DFT results

At the rev-vdW-DF2 level, VRh3 (space group Pm-3m) (-0.75% uniaxial strain along [111]) shows a calculated band gap of 0.00 eV.

At the TASK level, Ba2Ga2O5 (space group Imma) shows a calculated band gap of 2.82 eV.

According to DFT-HSE06, AuBrCs₂ (space group P4/mmm) has a density of 5.373 g/cm³, a mean distance to the nearest neighbour of 3.778 Å, a lattice constant a of 4.364 Å, a lattice constant c of 8.807 Å and a mean distance from the Br site to its 8 nearest neighbours of 3.766 Å.

According to MS0, kesterite Cu₂MgSe₄Sn (applied [110]–[001] shear of +4.5%) has an energy relative to the unstrained cell of 5.214 meV/atom and a shear stress of 1.492 GPa.

Measurements on RbScO2 (P63/mmc) at ambient pressure find a volume of 14.63 Å³/atom (diffraction). According to DFT-PBEsol, RbScO2 (space group P63/mmc) (at 1.5 GPa) has a volume of 14.1 Å³ per atom.

At the r²SCAN+D3(BJ) level, BCl (space group P4₂/nmc) (under 0.5 GPa pressure) shows a calculated smallest direct gap of 3.430 eV.

According to DD-r²SCANH, CaMgAsCl (space group R-3m) (at 6 GPa) has a calculated smallest direct gap of 4.060 eV.

According to DFT-r2SCAN, SiWZr (space group Ima2) has a formation energy of -0.42 eV per atom.